Computed values

## Li3CdIr4Rh4Al4 in P-43m
DFT-PBEsol results
volume: 13 A^3/atom

## MnP-type molybdenum monoarsenide in #62, [010] axis strained uniaxially by -0.75%
r2SCAN+rVV10 results
volume: 16 A^3/atom

## orthorhombic CaCdCu4O6 in #25, -0.5% equibiaxial strain in (001)
PET-MAD-S 1.6 (machine-learned potential) results
volume: 12 A^3/atom

## AuTaBr6 in R-3, at 8 GPa
DFT-HSE06 results
volume: 24 A^3/atom

## tetragonal Au5Zn3 in #123, +0.5% equibiaxial strain in (001)
DFT-HSE06 results
volume: 16 A^3/atom

## orthorhombic Mg2Pb3S3Se2 in #44, +1% equibiaxial strain in (001)
DFT-HSE06 results
volume: 25 A^3/atom

## Zr2Mo3Ni in R-3m
DFT-HSE06 results
volume: 17 A^3/atom

## triclinic C12H4I4O2S4 in #2, +0.5% equibiaxial strain in (100)
r2SCAN+rVV10 results
volume: 17 A^3/atom
expt.: unstrained C12H4I4O2S4 (P-1): volume 17.76 Å³/atom (300 K, diffraction)